Calculated properties

neon (Fm-3m) (at 4.5 GPa) was studied in r²SCAN+D3(BJ), where its electron band mass equals 0.70 mₑ. In experiments on Ne (solid, Fm-3m) at ambient pressure, the electron mass is 0.5 m_e (from Wannier series of CH3I impurity, impurity exciton spectra).
Within HSE06+D3, Ge8H19AlCl2N2 (P21) is found to have a mass density of 2.339 g/cm3, a nearest-neighbor distance averaged over all atoms of 1.605 Å, a lattice parameter along the a axis of 8.947 Å, a lattice parameter b of 10.74 Å, a lattice parameter c of 11.42 Å and an angle β between the conventional lattice vectors a and c of 110.0 degrees.
Within HSE, BT2 (C2/m) is found to have a calculated minimum direct band gap of 3.884 eV.
Within GGA-PBEsol, the yttrium aluminum tantalum oxide YAlTa2O8 (P2) is found to have a mean atomic volume of 11.4 Å^3/atom.
Within r²SCAN, Cd6SnSSe6 (R3m) (remark: without LO-TO splitting) is found to have a highest phonon wavenumber at q = 0 (without LO–TO splitting) of 227 cm⁻¹.
VMn3 (Pm-3m) was studied in rSCAN, where its mean density of states in a window of roughly ±0.2 eV centred on E_F equals 1.372 states/eV per atom and its Fermi velocity averaged over the Fermi surface equals 3.721 10⁵ m/s.
Within GGA-PBEsol, MgInAsSe (R3m) is found to have a calculated energy band gap of 0.53 eV.
Within DFT-LDA, the strontium hafnium rhodium oxide Sr2HfRhO6 (Fm-3m) (at 10 GPa) is found to have a mean density of states in a window of roughly ±0.2 eV centred on E_F of 0.467 states/eV per atom.
the Pu-Al compound Pu3Al (P4mm) was studied in GGA-PBEsol, where its net magnetic moment μ equals 0.00 μB/atom.
the Ir-Rh-Co-Cu compound IrRhCoCu (P3m1) was studied in GGA-PBEsol, where its net magnetic moment μ equals 0.68 μB/atom.
β-Li3TaO4 (C2/c) (-1% uniaxial strain along [100]) was studied in HSE, where its calculated minimum direct band gap equals 6.316 eV, its energy relative to the unstrained structure equals 0.320 meV per atom and its axial stress under uniaxial loading (tensile positive) equals -0.913 GPa. In experiments on unstrained Li3TaO4 (C2/c), the smallest direct gap is 4.85 eV (diffuse reflectance).
the barium calcium antimonide BaCaSb (P4/nmm) was studied in PET-MAD-S 1.6 (machine-learned potential), where its compression modulus equals 31 GPa.